First-principles data

According to HSE06, Cd3 Cl4 Hg1 Tl4 (I-42m) (-1.2% biaxial strain in the (001) plane) has a volume per atom of 31.0 Å³/atom. At the PET-MAD-S 1.6 (machine-learned potential) level, Cu1 Nb1 (Pmmn) (remark: doubtful: it relaxed to a cell whose proportions differ from the given one's by over 8%) shows a volume per atom of 15.2 Å³/atom. According to PET-OMat-S (machine-learned potential), In1 Ta3 (Cmmm) has a volume per atom of 19.2 Å³/atom. According to PET-OMAD-S (machine-learned potential), SnSbAs2 (Cm) has a volume per atom of 24.3 Å³/atom. At the r2SCAN level, As1 Au1 Ca1 (P-6m2) shows a volume per atom of 22.7 Å³/atom. At the HSEsol+SOC level, Mo3 V5 (P4/mmm) shows a volume per atom of 13.5 Å³/atom. According to HSE12s, Pt1 Rh2 V3 (P4/mmm) has a volume per atom of 13.3 Å³/atom. According to HSE03, Fe1 Ni1 Pt2 (P4/mmm) (+0.5% biaxial strain in the (001) plane) has a volume per atom of 13.9 Å³/atom. At the r2SCAN level, Li2 S1 Sc2 Se4 Zn1 (Cm) shows a volume per atom of 24.9 Å³/atom. At the MACE-MPA-0 (machine-learned potential) level, scandium orthoniobate (ScNbO4) (C2/m) shows a volume per atom of 14.2 Å³/atom. At the HSE12 level, Ca2 N1 Sb1 Zn1 (P4/mmm) shows a volume per atom of 20.1 Å³/atom. According to PBEsol, ScAgS2 (P-421m) has a volume per atom of 18.5 Å³/atom. According to PBEsol, Cd2 Pb1 S2 Te1 (I-4m2) has a volume per atom of 31.1 Å³/atom. According to BLYP, Cs1 Se2 Y1 (P-3m1) has a volume per atom of 35.1 Å³/atom. According to LDA, dimagnesium tricarbide (Mg2C3) (C2/m) (-1.5% biaxial strain in the (100) plane) has a volume per atom of 10.3 Å³/atom. At the GFN1-xTB (tight binding) level, C2 Ge1 Si5 (Amm2) shows a volume per atom of 16.5 Å³/atom. According to HSE06+D3(BJ), Hf1 S4 Sn1 (R3m) has a volume per atom of 21.2 Å³/atom. According to vdW-DF2, Si1 Ti5 (R32) has a volume per atom of 17.1 Å³/atom. According to Stillinger-Weber (force field), Hg2 Se1 Te4 Zn3 (R3m) has a volume per atom of 29.3 Å³/atom. At the revPBE0 level, Cd3S2Te (I-4m2) shows a volume per atom of 29.0 Å³/atom. At the PBEsol level, Al2 Ba1 (Fd-3m) shows a volume per atom of 24.6 Å³/atom. According to SOGGA, Hg4S3Te (Pmn21) has a volume per atom of 27.2 Å³/atom. Measurements on SiP (Cmc21) find a volume of 20.64 Å³/atom (293 K, diffraction). According to rVV10, silicon monophosphide (SiP) (R-3m) has a volume per atom of 21.0 Å³/atom. At the rVV10 level, Br1 F4 I3 Sn4 (Cm) shows a volume per atom of 26.0 Å³/atom. At the r2SCAN level, Ag2 Cd1 O4 Pb1 (I-42m) shows a volume per atom of 17.0 Å³/atom. Measurements on unstrained NiCN2 (P63/mmc) find a volume of 9.98 Å³/atom (293 K, diffraction). According to r2SCAN+rVV10, nickel cyanamide (NiCN2) (R-3m) (-1.5% biaxial strain in the (0001) plane) has a volume per atom of 9.5 Å³/atom. Experiment gives unstrained Cs2AgBiCl6 (Fm-3m) a volume of 31.43 Å³/atom (293 K, diffraction). According to rev-vdW-DF2, caesium silver bismuth chloride double perovskite (-1.6% biaxial strain in the (001) plane) has a volume per atom of 31.2 Å³/atom. In experiments on CdTe (F-43m), the volume is 34.01 Å³/atom (diffraction). According to LDA, hexagonal cadmium(II) telluride has a volume per atom of 33.0 Å³/atom. At the r2SCAN level, As5 Ga5 In1 P1 (P3m1) shows a volume per atom of 23.2 Å³/atom. According to r2SCAN, In2B2P3As (P-4m2) has a volume per atom of 18.4 Å³/atom. At the r2SCAN level, Ca2ZnO3 (Immm) shows a volume per atom of 12.5 Å³/atom. Measurements on AgInO2 (R-3m) find a volume of 14.63 Å³/atom (diffraction). According to LDA, delafossite silver indium oxide (R-3m) has a volume per atom of 14.1 Å³/atom.